Simulation summary

formula	space group	method	V/N [Å³ per atom]	measured
Li4Fe3F12	P1, No. 1	r²SCAN+U	11	-
europium telluride	F-43m, No. 216	r²SCAN+D3	48	EuTe (Fm-3m): volume 35.68 Å³/atom (diffraction)